DFT results

Compound; Symmetry; Theory; Remark; Formation energy per atom [eV/atom]; lab value
W3MoSi8; C2/m; PW91; doubtful: it includes the strain energy of another functional's geometry; -0.33; -
Zr4W3N7; C2/m; PET-MAD-S 1.6 (machine-learned potential); -; -1.04; -
In2GaAl3As6; Cm; PBE; -; -0.36; -
Ba2BiVO6; I4/m; PBEsol; -; -2.39; -
Zr6AlSiC4; P-6m2; PET-OMat-S (machine-learned potential); -; -0.83; -
Tb3Ni2Tl2P4; P-3m1; PBE; -; -0.92; -
B3SbN2As2; P3m1; PBEsol; -; 0.20; -
FePt3; P4/mmm; AM05; -; -0.20; FePt3 (Pm-3m): formation enthalpy -82.78 kJ/mol, or -0.2145 eV/atom (high-temperature direct synthesis calorimetry)
TiPdSi2; Pmc21; r2SCAN; -; -0.48; -
FeCl2; C2/m; rev-vdW-DF2; not the ground state; -0.81; FeCl2 (R-3m): formation enthalpy -341.79 kJ/mol (298.15 K)
SnZn3O4; P3m1; PBE; -; -1.41; -
NbW3CrN5; P3m1; PET-OMat-S (machine-learned potential); -; -0.45; -